Formula, Space group, System, Theory, Remark, Result, experiment
Au4GeBi2S, "I-42m, no. 121", on the lattice of In4GeBi2S, r²SCAN, without LO-TO splitting, ω_max(Γ) 142 cm⁻¹, -
Sc3HfAl8, "P3m1, no. 156", -, BEEF-vdW, -, V/N 17.8 Å^3/atom, -
CaY2S3O, "Cm, no. 8", -, GGA-PBEsol, -, "minimum optical phonon frequency ω_min at the Γ point (imaginary modes negative) 96.26 cm⁻¹; relative permittivity εr (electronic contribution, averaged over directions) 5.369; isotropically averaged refractive index n(λ → ∞) 2.317", -
CsKCaBrI3, "Imm2, no. 44", -, MACE-MPA-0 (machine-learned potential), -, E_form -1.79 eV/atom, -
Ta2VMoC4, "R3m, no. 160", -, GGA-PBEsol, -, E_form -0.43 eV/atom, -
HfPtSi, "Pnma, no. 62", -, PET-OMAD-S (machine-learned potential), without LO-TO splitting, ω_max(Γ) 381 cm⁻¹, -
TiGeO4, "I-4m2, no. 119", -1% biaxial strain in the (001) plane, rigid-ion Morse (force field), -, strain energy 2.337 meV per atom; mean biaxial stress (tension positive) -3.480 GPa, -
PtPd4Bi, "C2/m, no. 12", -, HSE, -, V/N 16.3 Å^3/atom, -
TiVCN, "P4mm, no. 99", -, SOGGA, -, DOS within ~0.2 eV of EF 0.525 states/eV per atom, -
CdMnP, "P4/nmm, no. 129", -, GGA-PBEsol, -, minimum optical phonon frequency ω_min at the Γ point (imaginary modes negative) 90.02 cm⁻¹, -
CuAu-type CuInSe2, -, -, r²SCAN, without LO-TO splitting, ω_max(Γ) 208 cm⁻¹, CuInSe2 (I-42d): highest zone-centre phonon 212 cm⁻¹ (unpolarised far-infrared reflectivity)
TaMo2Mn, "Immm, no. 71", -, r2SCAN+rVV10, -, DOS within ~0.2 eV of EF 0.581 states/eV per atom; mean Fermi velocity ⟨vF⟩ 5.978 10⁵ m/s, -
NaIrSe2, "P-3m1, no. 164", -, GGA-PBEsol, -, Debye temperature from elastic constants 255.2 K, -
LaGaOSe2, "Pbcm, no. 57", -, GGA-PBEsol, -, V/N 19.7 Å^3/atom, -
VClBr3, "Pmn21, no. 31", at 4 GPa, LDA+U, -, highest spin moment of any atom 1.070 μ_B, -
GdCuO2, "P63/mmc, no. 194", -3% biaxial strain in the (0001) plane, PBEsol+SOC, -, highest spin moment of any atom 6.715 μ_B; magnitude of the largest atomic orbital magnetic moment 0.023 μ_B, -